[CHGNet 0.3.0 (machine-learned potential)] Hf3ZrTi2Au3Cu3 (Cmm2), -1.2% uniaxial strain along [001] (remark: without LO-TO splitting): highest Γ-point phonon frequency = 185 cm-1
[r2SCAN+SOC] Mo4ZnC2P (P-6m2): formation energy per atom = -0.1 eV/atom
[GGA-PBEsol] MgZnCd2Te4 (Cm), -1.5% biaxial strain in the (010) plane: calculated electronic band gap = 1.0 eV
[PBEsol+D3(BJ)] BaIn4Ge2Si (P4/mmm) (remark: doubtful: it includes the strain energy of another functional's geometry): formation energy per atom = -0.1 eV/atom
[HSE06] Ca2Cu2SbAs (P-6m2): formation energy per atom = -0.9 eV/atom
[HSE06] Pb₂SrCs₂Se₄ (C2/m), -1.5% biaxial (001) strain at constant perpendicular cell length: calculated electronic band gap = 1.7 eV
[r²SCAN] Ag₂SiTe₃ (P2₁/c): Debye temperature from elastic constants = 161.0 K
[BLYP] AuLuSrSTe₂ (Cmcm) (remark: doubtful: it includes the strain energy of another functional's geometry): formation energy per atom = -1.2 eV/atom
[GGA-PBEsol] Pb₄Ge₂SeTe₅ (P3m1): volume per atom = 30 Å³/atom
[HSE06+D3] ScAgTe2 (P-3m1): calculated direct band gap = 1.685 eV
[WC] Rh₅Ti (Cmmm), under an applied pressure of 5 GPa: DOS within ~0.2 eV of EF = 1.064 states/eV per atom
[HSE06] PdPt2Pb2 (R-3m): stiffness matrix element C33 = 131.4 GPa, stiffness matrix element C44 = 34.15 GPa, Poisson's ratio (Voigt–Reuss–Hill average) = 0.438, longitudinal sound speed in the polycrystalline material = 2.972 km/s, transverse sound velocity vt of the polycrystalline aggregate = 0.987 km/s, Debye temperature from elastic constants = 121.1 K
[PET-MAD-S 1.6+D3(BJ) (machine-learned potential)] WSTe (R3m), under an applied pressure of 2 GPa: lattice thermal conductivity at 300 K, averaged over x, y and z = 22.64 W/mK, in-plane (⊥ c) lattice thermal conductivity at 300 K = 32.32 W/mK, c-axis lattice thermal conductivity at 300 K = 3.267 W/mK, average lattice thermal conductivity of the isotopically pure crystal at 300 K = 23.82 W/mK
[r²SCAN] HfZr3Au4Al4 (Imm2): volume per atom = 19 Å³/atom
[HSE06] Nb6NiPt (Pm-3) (remark: without LO-TO splitting): highest Γ-point phonon frequency = 316 cm-1
[HSE06] Cs2H2FBr3 (Fmm2) (remark: without LO-TO splitting): highest Γ-point phonon frequency = 3214 cm-1
[HSEsol] Pt₅Se₆Te₄ (P3m1), under uniaxial strain of +2.25% in the [112̄0] direction, other dimensions fixed: calculated electronic band gap = 0.0 eV
[GGA-PBEsol] AlB2-type TaB₂ (P6/mmm), +2.4% (101̄0) biaxial strain: DOS within ~0.2 eV of EF = 0.358 states/eV per atom, average Fermi velocity = 8.321 10⁵ m/s, strain energy = 20.76 meV atom⁻¹, mean in-plane stress σ∥ (positive = tensile) = 14.71 GPa
[PET-OMat-S+D3(BJ) (machine-learned potential)] BiCsTe₂ (R3m): formation energy per atom = -0.6 eV/atom
[r²SCAN] Nb₃TiB₄ (Pmm2): bulk resistivity at room temperature = 15 uOhm cm
[GGA-PBEsol] AuPd₅ (P4/mmm): stiffness matrix element C44 = 76.81 GPa, Poisson's ratio (Voigt–Reuss–Hill average) = 0.383, longitudinal sound speed in the polycrystalline material = 4.448 km/s, transverse sound velocity vt of the polycrystalline aggregate = 1.940 km/s, Debye temperature from elastic constants = 264.8 K
[r2SCAN+rVV10] CoGe₂I₆ (C2/m) (remark: doubtful): hole effective mass (harmonic mean over directions) = 0.560 mₑ
[TPSS] AlB2-type HfB₂ (P6/mmm): formation energy per atom = -1.1 eV/atom; vs measured: formation enthalpy -336.1 kJ/mol
[r²SCAN] Ni2Ga2Sn (P-3m1), -3% biaxial strain in the (0001) plane: softest optical mode frequency at q = 0 (negative if unstable) = 122.7 cm-1